DFT results

PbNiPtCd [F-43m, no. 216] / SevenNet-0 (machine-learned potential) / bulk modulus: 120 GPa
cubic perovskite strontium ferrate(IV), (110) in-plane biaxial strain of +3%, no out-of-plane cell relaxation / DFT-r2SCAN (remark: without LO-TO splitting) / highest optical phonon frequency at Γ: 494 cm^-1; vs experimental value: unstrained SrFeO3 (cubic perovskite, Pm-3m): highest zone-centre phonon = 559 cm⁻¹ (300 K, far-infrared ellipsometry)
zinc monoselenide, uniaxial strain ε = +1.5% along [110] / DFT-r2SCAN / softest optical mode frequency at q = 0 (negative if unstable): 200.6 cm^-1 / direction-averaged optical dielectric constant: 6.419 / polarization-averaged long-wavelength refractive index: 2.534; vs experimental value: unstrained ZnSe (F-43m): electronic permittivity = 5.8, refractive index = 2.61 (at 600 nm, CVD material)
Co2NbTaGe2 [P-4m2, no. 115] / OFR2 / alloy formation enthalpy from the F-43m parent compounds NbCoGe and TaCoGe: -0.414 meV/atom